In experiments on unstrained FePSe3 (rhombohedral, R-3), the optical gap is 1.3 eV. According to PBE+D3(BJ), FePSe3 in R-3 (-3.6% biaxial strain in the (0001) plane, other dimensions held) (remark: doubtful) has a computed band gap of 0.00 eV.

In the lab, CuAl0.5Ga0.5O2 (alloy, R-3m) shows a band gap of 2.84 eV (optical absorption). At the PBE level, Cu2GaAlO4 in P-3m1 shows a computed band gap of 1.20 eV.

At the PBEsol level, LiAlO2 in R-3m shows a computed band gap of 3.80 eV.

According to r²SCAN, ScAlTa2O8 in P2 has a computed band gap of 4.05 eV.

According to r2SCAN+rVV10, WZrSeTe3 in P3m1 (-2.25% uniaxial strain along [1-100]) has a computed band gap of 0.00 eV.

At the PBEsol level, In3GaN4 in P3m1 (+2.4% biaxial strain in the (10-10) plane) shows a computed band gap of 0.00 eV.

At the PBEsol level, La2ScAlO6 in I4/m (+0.8% biaxial strain in the (001) plane) shows a computed band gap of 3.54 eV.

As measured, unstrained B2O3 (phase not stated) has a band gap of 9.0 eV. According to r2SCAN+rVV10, boric oxide in R-3c (+3% biaxial strain in the (0001) plane, other dimensions held) has a computed band gap of 5.01 eV.